DFT results

compound	space group	case	functional	remark	ω_max(Γ) [cm^-1]	experimental value
sodium bismuth sulfide (NaBiS2)	R-3m, No. 166	-	PBEsol	without LO-TO splitting	253	-
ordered Si0.5Ge0.5	P2_1/m, No. 11	-	Tersoff (force field)	without LO-TO splitting	516	Si0.5Ge0.5 (diamond-type random alloy, Fd-3m): highest zone-centre phonon 490 cm⁻¹ (film, 300 K, Raman scattering)
ScZnInO4	R3m, No. 160	-	SevenNet-l3i5+D3(BJ) (machine-learned potential)	without LO-TO splitting	602	-
InGaN2	P3m1	-	r2SCAN	without LO-TO splitting	661	-
CaMgTe2	P3m1, No. 156	ε_biax = +3.6% in the (0001) plane	PBEsol	without LO-TO splitting	228	-
Ta5Al2C3	R-3m, No. 166	-	PET-OMat-S (machine-learned potential)	without LO-TO splitting	650	-
wurtzite zinc selenide	P6_3mc, No. 186	ε_biax = +2% in the (0001) plane	Stillinger-Weber (force field)	without LO-TO splitting	331	unstrained ZnSe (zincblende, F-43m): highest zone-centre phonon 207 cm⁻¹ (Raman scattering)
ordered Ge0.5Si0.5O2	Cmmm, No. 65	ε_biax = +2% in the (001) plane	rigid-ion Morse (force field)	without LO-TO splitting	973	-
PdSb2	Pa-3	-	r2SCAN	without LO-TO splitting	189	-
tetragonal lead titanate	-	ε_biax = +2% in the (001) plane	PBEsol	doubtful; without LO-TO splitting	609	unstrained PbTiO3 (tetragonal perovskite, P4mm): highest zone-centre phonon 626.8 cm⁻¹ (ceramic, 300 K, unpolarised Raman)
tantalum carbide (TaC)	P-6m2, No. 187	in the MoC lattice	r2SCAN	without LO-TO splitting	621	-
InGaNAs	Cm, No. 8	-	PET-MAD-S 1.6 (machine-learned potential)	without LO-TO splitting	574	-
B1 hafnium carbide	-	-	MACE-MPA-0 (machine-learned potential)	without LO-TO splitting	387	-
ordered W0.5Mo0.5O3	P4/mmm, No. 123	-	PET-MAD-S 1.6 (machine-learned potential)	without LO-TO splitting	941	-
BaCaCd4Sb4	P2/m	-	PET-OMat-S (machine-learned potential)	without LO-TO splitting	142	-
V2SeS	Imm2	-	PET-MAD-S 1.6 (machine-learned potential)	without LO-TO splitting	339	-
KLaZr2O6	P4/mmm, No. 123	in the KLaTi2O6 lattice	PBE	without LO-TO splitting	983	-
NbRu2Co	P4/mmm	-	MACE-MPA-0 (machine-learned potential)	without LO-TO splitting	192	-
lanthanum copper oxysulfide (LaCuOS)	P4/nmm, No. 129	-	PET-MAD-S 1.6 (machine-learned potential)	without LO-TO splitting	461	-
VCoSi	F-43m, No. 216	[001] axis strained uniaxially by +3%	PET-OMat-S+D3(BJ) (machine-learned potential)	without LO-TO splitting	377	-
AlTi2VO8	I-4, No. 82	-	PET-MAD-S 1.6 (machine-learned potential)	without LO-TO splitting	831	-
calcium sulfide (CaS)	Fm-3m, No. 225	in the SrS lattice	PET-OMAD-S (machine-learned potential)	without LO-TO splitting	143	-
half-Heusler NiMnSb	F-43m, No. 216	-	AM05	without LO-TO splitting	243	-
zirconium nitride (ZrN)	Fm-3m, No. 225	in the NbN lattice	SevenNet-l3i5 (machine-learned potential)	without LO-TO splitting	590	-